Computed values

r2SCAN+D3(BJ) predicts that InI3 in P21/c (+3% biaxial strain in the (001) plane) has a longest distance from In to its first shell of neighbours of 2.867 Å and a strain normal to the (001) plane of -2.994 %.

PBE gives cubic K3Sb in Fm-3m (under an applied pressure of 1 GPa) (remark: doubtful) a hole mass (harmonic mean over directions) of 0.455 m_e.

MACE-MPA-0 (machine-learned potential) predicts that 211 MAX phase Ta2AlC has a formation energy of -0.57 eV/atom.

PBE predicts that rhombohedral ordered LaGa0.5In0.5O3 in R-3 has a density of 6.971 g/cm³, a mean distance to the nearest neighbour of 2.103 Å, a lattice constant a of 5.788 Å, a lattice constant c of 13.75 Å and a mean distance from the In site to its 6 nearest neighbours of 2.169 Å.

PBE gives trigonal CuBiO2 (copper bismuth oxide) in P3m1 (under an applied pressure of 16 GPa) a lattice constant a of 3.754 Å, a lattice constant c of 4.631 Å, a density of 8.948 g/cm³, a longest distance from Cu to its first shell of neighbours of 2.193 Å and a change in volume of -15.60 %.

MACE-MPA-0 (machine-learned potential) predicts that tetragonal NaMgSb (sodium magnesium antimonide) in P4/nmm has a volume of 27.7 Å³/atom. In experiments on NaMgSb (P4/nmm), the volume is 27.57 Å³/atom (diffraction).

PBEsol gives trigonal Cd2AsCl in P3m1 (under an applied pressure of 1.5 GPa) a change in volume of -4.954 %.

PBEsol predicts that hexagonal CuIO3 in P63 (remark: doubtful) has a lattice constant c of 5.112 Å.

PW91 predicts that fluorite CaF2 ((001) biaxial strain, ε = +0.5%) (remark: doubtful) has a hole mass (harmonic mean over directions) of 2.032 m_e.

PBEsol gives trigonal ordered GaAs0.5P0.5 in P3m1 a mean electron effective mass of 0.09 m_e.

r²SCAN predicts that GeSiO4 in F-43m (remark: doubtful) has a hole mass (harmonic mean over directions) of 1.705 m_e.

PBE predicts that tetragonal ordered Ba0.5Sr0.5TiO3 in P4mm has a volume of 12.9 Å³/atom.

HSE06@PBE gives CsCl-type RbI in Pm-3m (-1% biaxial strain in the (001) plane) a calculated smallest direct gap of 4.781 eV. Experiment gives unstrained RbI (rocksalt, Fm-3m) a band gap of 6.1 eV.

PBEsol gives wurtzite InAs in P63mc a shear modulus (Hill average) of 25.95 GPa, a Young's modulus (Hill average) of 67.56 GPa, an elastic constant C11 of 94.22 GPa, an elastic constant C12 of 42.87 GPa, an elastic constant C13 of 31.59 GPa and an elastic constant C33 of 110.3 GPa. In the lab, InAs (F-43m) shows a shear modulus of 28 GPa and a Young's modulus of 76 GPa (polycrystal).

SevenNet-l3i5 (machine-learned potential) gives rhombohedral NiIr intermetallic in R-3m a volume of 12.9 Å³/atom.

revPBE predicts that monoclinic ordered Sn0.5Ge0.5Te in Cm has a formation energy of -0.19 eV/atom.